V5Ga in Cmmm by r²SCAN → logarithmic volume derivative of the magnetic moment 4.28, bulk modulus under hydrostatic loading 144 GPa
CoGa₄Ir₂Y in #166 by r²SCAN → logarithmic volume derivative of the magnetic moment 1.97, bulk modulus under hydrostatic loading 127 GPa
Al₂GeLa₆ in #189 by r²SCAN → logarithmic volume derivative of the magnetic moment 1.42, bulk modulus under hydrostatic loading 40.2 GPa
B₆CrHf₂ in #191 by r²SCAN → logarithmic volume derivative of the magnetic moment 1.39, bulk modulus under hydrostatic loading 238 GPa
ZrV2Al4 in I4/mmm by r²SCAN → logarithmic volume derivative of the magnetic moment 2.24, bulk modulus under hydrostatic loading 121 GPa
C40 Si₂V by r²SCAN → logarithmic volume derivative of the magnetic moment 6.20, bulk modulus under hydrostatic loading 187 GPa; vs experimental value: bulk modulus = 167.2 GPa (single crystal, Hill average of measured single-crystal elastic constants)
GdPd2Ga in Pnma by r²SCAN → logarithmic volume derivative of the magnetic moment 0.01, bulk modulus under hydrostatic loading 113 GPa
Rh3Cu5 in R-3m by r²SCAN → logarithmic volume derivative of the magnetic moment 8.34, bulk modulus under hydrostatic loading 195 GPa
Ce₂O₄SiTe in #57 by r²SCAN+U → logarithmic volume derivative of the magnetic moment 0.07, bulk modulus under hydrostatic loading 109 GPa
AlBa₂Si in #38 by r²SCAN → logarithmic volume derivative of the magnetic moment -0.16, bulk modulus under hydrostatic loading 27.9 GPa
Ti4VMn5 in P4/mmm by r²SCAN → logarithmic volume derivative of the magnetic moment 3.24, bulk modulus under hydrostatic loading 84.8 GPa
Nb₆NiV in #139 by r²SCAN → logarithmic volume derivative of the magnetic moment 9.01, bulk modulus under hydrostatic loading 169 GPa
GaLa₆Zn₂ in #69 by r²SCAN → logarithmic volume derivative of the magnetic moment 0.48, bulk modulus under hydrostatic loading 36.6 GPa
CrMgSn₄ in #140 by r²SCAN → logarithmic volume derivative of the magnetic moment 0.86, bulk modulus under hydrostatic loading 51.4 GPa
GeScTb in #139 by r²SCAN (remark: 4f moments left out) → logarithmic volume derivative of the magnetic moment 0.04, bulk modulus under hydrostatic loading 76.1 GPa
Ti4FeCo in Cmmm by r²SCAN → logarithmic volume derivative of the magnetic moment 3.22, bulk modulus under hydrostatic loading 133 GPa
CeGa₂Ni in #65 by r²SCAN → logarithmic volume derivative of the magnetic moment 1.46, bulk modulus under hydrostatic loading 85.6 GPa
NiO₃Y in #167 by r²SCAN+U → logarithmic volume derivative of the magnetic moment 1.30, bulk modulus under hydrostatic loading 189 GPa
BaIrO₃ in #15 by r²SCAN → logarithmic volume derivative of the magnetic moment 0.49, bulk modulus under hydrostatic loading 139 GPa
B₂Co₅GaTi₂ in #127 by r²SCAN → logarithmic volume derivative of the magnetic moment 3.97, bulk modulus under hydrostatic loading 227 GPa
Fe₆Ge₆Sr in #191 by r²SCAN → logarithmic volume derivative of the magnetic moment 0.83, bulk modulus under hydrostatic loading 112 GPa
NiCu in P-6m2 by r²SCAN → logarithmic volume derivative of the magnetic moment 2.66, bulk modulus under hydrostatic loading 191 GPa
GdSnO in P4/nmm by r²SCAN → logarithmic volume derivative of the magnetic moment 0.02, bulk modulus under hydrostatic loading 75.3 GPa
Nb₃S₈W in #160 by r²SCAN+rVV10 → logarithmic volume derivative of the magnetic moment 0.71, bulk modulus under hydrostatic loading 39.2 GPa